First-principles data

r²SCAN run on rhombohedral copper(II) selenide [R-3m] finished: formation energy per atom = -0.10 eV atom⁻¹ [experimental value: CuSe (α, P63/mmc): formation enthalpy -39.5 kJ/mol (298.15 K, direct synthesis calorimetry)]
r2SCAN+rVV10 run on BaPt2 [P6/mmm] finished: formation energy per atom = -0.79 eV atom⁻¹
r²SCAN run on hexagonal ThAu2 [P6/mmm] finished: formation energy per atom = -0.78 eV atom⁻¹
LDA run on tetragonal V4GaGe3 [I4/mcm] finished: formation energy per atom = -0.23 eV atom⁻¹
r2SCAN+rVV10 run on tetragonal zirconium silicon sulfide [P4/nmm] finished: formation energy per atom = -1.40 eV atom⁻¹
r²SCAN run on rhombohedral Er2Ni2I [R-3m] finished: formation energy per atom = -0.73 eV atom⁻¹
r2SCAN+rVV10 run on orthorhombic potassium hexafluoroplatinate(IV) [Pnma] finished: formation energy per atom = -2.38 eV atom⁻¹ [experimental value: K2PtF6 (P-3m1): formation enthalpy -2055 kJ/mol (at 298 K, by solution calorimetry)]
r²SCAN run on hexagonal UPtAl [P-62m] finished: formation energy per atom = -0.88 eV atom⁻¹